Calculated properties

Zr2O3I2 (C2/m, no. 12) was studied in HSE06, where its computed band gap equals 2.17 eV.

ordered Sc2Sn0.125Si1.875O7 (R-3m, no. 166) was studied in HSE06, where its computed band gap equals 5.53 eV.

Ni23OsSi8 (P4/mmm, no. 123) was studied in r2SCAN, where its computed band gap equals 0.00 eV.

LaBiAl2O6 (Cmc2_1, no. 36) was studied in HSE06, where its computed band gap equals 4.97 eV.

Ti5TcO12 (P-42_1m, no. 113) was studied in HSE06, where its computed band gap equals 2.16 eV.

Within HSE06, CuAl5Te4S4 (P1, no. 1) is found to have a computed band gap of 2.83 eV.

Hf3SnO8 (Cmmm, no. 65) was studied in HSE06, where its computed band gap equals 4.62 eV.

Sc2GeSe4 (Fd-3m, no. 227) was studied in DD-RSH-CAM with spin-orbit coupling, where its computed band gap equals 1.23 eV.

Rb32AcTi7O31F (P1) was studied in r2SCANh, where its computed band gap equals 3.45 eV.

Nd3BeAlSe3S4 (P6_3mc, no. 186) was studied in r2SCAN (remark: 4f levels left out), where its computed band gap equals 2.84 eV.

Within HSE06, Pr5InAs4 (Cmcm, no. 63) (remark: 4f levels left out) is found to have a computed band gap of 0.00 eV.

Within r2SCAN+rVV10, Na3SbO (P-1) is found to have a computed band gap of 1.04 eV.

Within r2SCANh, MnSb2O6 (P-31m) is found to have a computed band gap of 2.64 eV. In the lab, MnSb2O6 (P321) shows a band gap of 1.78 eV (nanostructure, photoacoustic spectroscopy).

Within G0W0 with spin-orbit coupling, Hg(NH2)Cl (mercury(II) amidochloride) (Pmma, no. 51) is found to have a computed band gap of 4.74 eV.

Within r2SCAN, Hf2Ta4C5 (R-3m, no. 166) is found to have a computed band gap of 0.00 eV.

GeO(SO4) (C2/c, no. 15) was studied in evGW0, where its computed band gap equals 7.13 eV.

Within HSE06, Cd3SiO5 (cadmium oxyorthosilicate) (P4/nmm, no. 129) is found to have a computed band gap of 2.52 eV.

Bi2Sc2HfSnO12 (Cmm2) was studied in HSE06, where its computed band gap equals 2.79 eV.

Within HSE06, Ca8Pd7ThF48 (R-3, no. 148) is found to have a computed band gap of 4.45 eV.

La2Ta2O7I2 (P4_2/m, no. 84) was studied in HSE06, where its computed band gap equals 2.24 eV.

Within HSE06, Ga2O3 (gallia) (P6_1, no. 169) is found to have a computed band gap of 4.52 eV. As measured, Ga2O3 (β, C2/m) has a band gap of 4.6 eV.

Within HSE06, KBaTeF (P4/nmm) is found to have a computed band gap of 2.94 eV.

Within r2SCAN, AgNi2O4 (P2/m) is found to have a computed band gap of 0.00 eV.

AgPbCu15Zn7Sn8S32 (P1) was studied in r2SCANh, where its computed band gap equals 1.02 eV.